Simulation summary

formula, space group, system, theory, result, experiment
calcium lanthanum nitride CaLaN4, No. 5, -, DFT-PBEsol, atomic volume 14 A^3/atom, -
BaSrCdAs2, Cmc21, -, DFT (LDA), atomic volume 29 A^3/atom, -
Y4Zr2C5N, No. 8, -, DFT-PBEsol, "DOS within ~0.4 eV of EF 0.519 states/eV per atom; VRH shear modulus G 102.7 GPa; E_VRH 255.4 GPa; maximum zone-centre phonon frequency ω_max of the modelled cell 568.3 cm^-1; E_mix (ref. Y2ZrN3 and Y2ZrC3, both P-3m1) 4.509 meV per atom; Poisson's ratio (Voigt–Reuss–Hill average) 0.244", -
BaMg2SeS2, Immm, -, DFT-r2SCAN, atomic volume 24 A^3/atom, -
Na3TeF, Pm-3m, "-2.4% biaxial strain in the (001) plane, other dimensions held", DFT-PBEsol, theoretical lowest direct bandgap 2.623 eV, -
vacancy-ordered double perovskite Rb2PdBr6, No. 225, -, WC, atomic volume 31 A^3/atom, volume 27.94 Å³/atom (diffraction)
ordered Sn0.1Ge0.3Si0.6, No. 44, (100) plane strained biaxially by -1.5%, PET-MAD-S 1.6 (machine-learned potential), lowest optical phonon frequency at Γ (imaginary shown as negative) 57.52 cm^-1, -
Tl2SCl4IBr, No. 107, -, DFT-PBEsol, atomic volume 27 A^3/atom, -